Computed values

[GGA-PBEsol] Sn12ScLa3 [P4/mmm], neutral Sn vacancy (site 5 of 5), 32-atom supercell, referenced to the pure elements: formation energy = 0.7 eV
[HISS] silver aluminum sulfide (AgAlS2) [Pna21], (010) surface, thickness t = 11.8 Å: computed band gap = 3.8 eV [measured: bulk AgAlS2 (I-42d): band gap = 3.13 eV (single crystal, room-temperature gap)]
[GGA-PBEsol] Rh2MnZr [P4/mmm] (remark: not the ground state): density of states within about 0.4 eV of the Fermi level = 0.562 states/eV per atom, spin polarisation near the Fermi level = -3.47 %, largest spin moment on one atom = 3.821 μB
[r2SCAN+D3(BJ)-ATM] GeBiTe3 [P-31m], atomically thin sheet, layer count 3: ionization potential = 5.2 eV
[mBEEF] scandium monoselenide (ScSe) [P63/mmc], I-for-Se substitution (site 1 of 2), 1 of 16 replaced (remark: doubtful: it includes the strain energy of another functional's geometry): substitution energy = 2.7 eV
[LC-ωPBE] RuBaO4F [C2/m], Os-for-Ru substitution, 1 of 4 replaced: net spin moment of the cell = 4 μB, largest spin moment on one atom = 0.451 μB
[HSE] Al4NiY2Si2 (101) [I4/mmm], thickness t = 8.0 Å: computed band gap = 0.0 eV
[PET-OMAD-S (machine-learned potential)] Y2Ge3 [C2/m]: volume = 21 Å³/atom
[GGA-PBEsol] RhIrW, (010)-oriented film, ~9 Å thick, indexed on the ordered crystal's axes, outermost Ir replaced by Co: mean distance to the nearest neighbour = 2.552 Å, height between the outermost atoms = 6.431 Å, distance from a replaced site to the nearest atom of the rest of the film = 2.518 Å
[PET-OMAD-S (machine-learned potential)] Mg2Sb3As [Cm]: formation energy = -0.2 eV/atom
[MS-B86bl] GaAg3Sr [I4mm]: density of states within about 0.2 eV of the Fermi level = 0.442 states/eV per atom
[MS0] strontium orthostannate (Sr2SnO4) [P42/ncm], Na-for-Sn substitution, 1 of 4 replaced (remark: doubtful: it includes the strain energy of another functional's geometry): substitution energy = 6.0 eV